{"formula": "SiTiN", "sg": "No. 31", "xc": "LAK", "near-Fermi-level density of states (DOS, window half-width ≈ 0.2 eV) [states/eV per atom]": 0.195, "spin polarization near EF [%]": -15.10, "maximum local spin moment [μ_B]": 0.758}
{"formula": "YRe2SiC", "sg": "No. 63", "case": "-0.75% strain applied along the [100] axis", "xc": "revPBE", "near-Fermi-level density of states (DOS, window half-width ≈ 0.2 eV) [states/eV per atom]": 0.444}
{"formula": "ordered Cd0.5Zn0.5Te", "sg": "No. 156", "case": "-0.8% strain applied along the [1-100] axis", "xc": "SevenNet-l3i5 (machine-learned potential)", "volume per atom [Å^3/atom]": 32.9}
{"formula": "KAs4O6I", "sg": "No. 191", "xc": "SevenNet-l3i5 (machine-learned potential)", "volume per atom [Å^3/atom]": 20.0, "observed": "volume 18.35 Å³/atom (diffraction)"}